Calculated properties

With GW (G₀W₀@PBE), we obtain for InGaAl2N4 [P3m1] (+1% uniaxial strain along [0001]) a theoretical Eg (direct) of 2.023 eV.
Calculations on KNaAgI3 [Pmm2] with SCAN yield a theoretical Eg (direct) of 2.814 eV.
With PBEsol0, we obtain for Ti2ZrSr3O9 [P4/mmm] a theoretical Eg (direct) of 4.323 eV.
Calculations on W4S3Se5 [Pm] with PBE+D3(BJ) yield a theoretical Eg (direct) of 1.163 eV.
Calculations on Ti2PbBaO6 [P4/mmm] with PBEsol+U yield a theoretical Eg (direct) of 2.239 eV.
Calculations on beta-manganese(IV) oxide [P42/mnm] (-0.5% biaxial strain in the (001) plane) with LDA+U yield a theoretical Eg (direct) of 0.341 eV. In experiments on unstrained MnO2 (β, P42/mnm), the band gap is 0.26 eV.
Calculations on TiHfS4 [P-3m1] (-2% biaxial strain in the (0001) plane) with revTPSS (remark: doubtful: the gap is so narrow that the bands may be crossed or inverted) yield a theoretical Eg (direct) of 0.493 eV.
With mBJ, we obtain for Zr2SrBa3O8 [Amm2] (+3% uniaxial strain along [001]) a theoretical Eg (direct) of 4.137 eV.
Calculations on rhombohedral silver bismuth diselenide [R-3m] (+3.6% uniaxial strain along [11-20], other dimensions held) with SCAN (remark: doubtful: the gap is so narrow that the bands may be crossed or inverted) yield a theoretical Eg (direct) of 0.854 eV.
Calculations on Sn3PtS8 [P-3m1] with rVV10 yield a theoretical Eg (direct) of 1.242 eV.
With GW (G₀W₀@PBEsol), we obtain for ZnMgTe2 [P-4m2] (+2.4% biaxial strain in the (110) plane) a theoretical Eg (direct) of 2.199 eV.
With DFT (PBE), we obtain for In2Ga3P3As2 [Cm] (-2.25% biaxial strain in the (100) plane, other dimensions held) a theoretical Eg (direct) of 0.698 eV.
With HSE06@PBE, we obtain for h-BN [P63/mmc] (-1.5% biaxial strain in the (0001) plane) a theoretical Eg (direct) of 4.968 eV. In the lab, BN (hexagonal (layered), P63/mmc) shows a smallest direct gap of 6.42 eV (film, 300 K, photocurrent excitation spectroscopy).
Calculations on zirconium(IV) chloride (ZrCl4) [C2/c] (on the lattice of TiCl4) with RPBE yield a theoretical Eg (direct) of 3.403 eV.
With HSE06@PBE, we obtain for zinc(II) oxide (ZnO) (+1.5% uniaxial strain along [11-20]) a theoretical Eg (direct) of 2.556 eV. Measurements on unstrained ZnO (wurtzite, P63mc) find a band gap of 3.37 eV.
With HSE06@PBE, we obtain for NbTaNa2O6 [Amm2] a theoretical Eg (direct) of 5.811 eV.
With HSEsol, we obtain for PtHfSe4 [C2/m] (+2% biaxial strain in the (100) plane) a theoretical Eg (direct) of 1.219 eV.
With revPBE, we obtain for HfMg4SiO8 [C2/m] (+2% uniaxial strain along [010], other dimensions held) a theoretical Eg (direct) of 3.378 eV.
Calculations on ZrGe3O8 [C222] (-3% biaxial strain in the (100) plane, other dimensions held) with HSE06@PBE yield a theoretical Eg (direct) of 4.859 eV.
Calculations on SnTiPb2O6 [P4/mmm] (at 15 GPa) with GLLB-SC yield a theoretical Eg (direct) of 3.302 eV.
With GW (G₀W₀@PBE), we obtain for wurtzite AlN [P63mc] a theoretical Eg (direct) of 5.992 eV. Measurements on it find a band gap of 6.2 eV (2H, direct).
Calculations on GeSi2O6 [C222] with DFT (PBEsol) yield a theoretical Eg (direct) of 4.304 eV.
With vdW-DF-cx, we obtain for TiHf3O8 [C222] a theoretical Eg (direct) of 3.037 eV.
With SCAN, we obtain for BaSrTi2O6 [P4/mmm] a theoretical Eg (direct) of 2.388 eV. When BaSrTi2O6 (alloy, Pm-3m) is measured, the smallest direct gap is 3.96 eV (film, optical transmittance).
Calculations on TiZnLi2H8 [P-1] with AM05 yield a theoretical Eg (direct) of 1.183 eV.
With HSE06@PBE, we obtain for ZnMgO2 [Pmc21] a theoretical Eg (direct) of 3.736 eV. When ZnMgO2 (alloy, P63mc) is measured, the band gap is 4.5 eV (film).
Calculations on ZnCd3Te4 [Cm] with HSE06@PBE yield a theoretical Eg (direct) of 1.388 eV.
Calculations on GeSiO4 [I-4m2] with r2SCAN meta-GGA yield a theoretical Eg (direct) of 5.053 eV.
Calculations on Pb2AsTaO6 [Amm2] with r2SCAN meta-GGA yield a theoretical Eg (direct) of 1.718 eV.
Calculations on a 2D sheet of Bi3SbTe6 (+3% biaxial strain in its plane) with PBE+D3(BJ) yield a theoretical Eg (direct) of 1.011 eV.
Calculations on barium dichloride (BaCl2) [Pnma] (on the lattice of BaBr2) with HSE06@PBE yield a theoretical Eg (direct) of 6.545 eV.
Calculations on SiGe [Pm] (+2% biaxial strain in the (001) plane, other dimensions held) with HSE06@PBE yield a theoretical Eg (direct) of 0.676 eV.